Computed values

When the lead titanium oxide PbTiO3 in P4mm (+2.4% isotropic strain within the (001) plane) is calculated with vdW-DF-C09 (remark: without LO-TO splitting), the highest Γ-point phonon frequency is 556 1/cm. In experiments on unstrained PbTiO3 (tetragonal perovskite, P4mm), the highest zone-centre phonon is 626.8 cm⁻¹ (ceramic, 300 K, unpolarised Raman). We ran non-SCC DFTB (tight binding) on 3C-SiC (-3% biaxial strain in (001), no Poisson relaxation) (remark: without LO-TO splitting) and found that its highest Γ-point phonon frequency is 955 1/cm. In experiments on unstrained SiC (3C (zinc blende), F-43m), the highest zone-centre phonon is 797.5 cm⁻¹ (292 K, FTIR reflectance). When HfZrO4 in Cmmm (+1.5% biaxial strain in the (001) plane) is calculated with PBEsol (remark: without LO-TO splitting), the highest Γ-point phonon frequency is 757 1/cm. We ran MACE-MPA-0 (machine-learned potential) on intermetallic W4CoAl7 in Imm2 (remark: without LO-TO splitting) and found that its highest Γ-point phonon frequency is 331 1/cm.